Computed values

According to DFT (LDA), hexagonal NbFeSe<sub>4</sub> (space group P-6m2) (biaxially strained by +2.4% in the (0001) plane, cell otherwise fixed) has a net magnetization of 0.25 μ_B/atom.
Experimentally, Co (P63/mmc) has a saturation moment per atom of 1.715 μB (single crystal, Magnetic balance from -183 degC up). According to revPBE, hcp cobalt (space group P6<sub>3</sub>/mmc) has a net magnetization of 1.65 μ_B/atom.
According to DFT-PBE, Mn2BiCl (space group P-6m2) has a net magnetization of 0.00 μ_B/atom.
According to DFT-r2SCAN, monoclinic VTi<sub>2</sub>Li<sub>2</sub>O<sub>7</sub> (space group P2<sub>1</sub>/m) has a net magnetization of 0.08 μ_B/atom.
According to DFT-r2SCAN, cubic Ni<sub>3</sub>Mn<sub>4</sub>TlO<sub>12</sub> (space group Im-3) has a net magnetization of 0.95 μ_B/atom.
At the DFT-HSE06 level, Cr2TiS4 (space group C2/m) shows a net magnetization of 0.86 μ_B/atom.
At the B3LYP level, rhombohedral yttrium chromite (space group R-3c) shows a net magnetization of 0.00 μ_B/atom.
According to DFT-r2SCAN, MoZrCrN3 (space group P3m1) (remark: not the ground state) has a net magnetization of 0.00 μ_B/atom.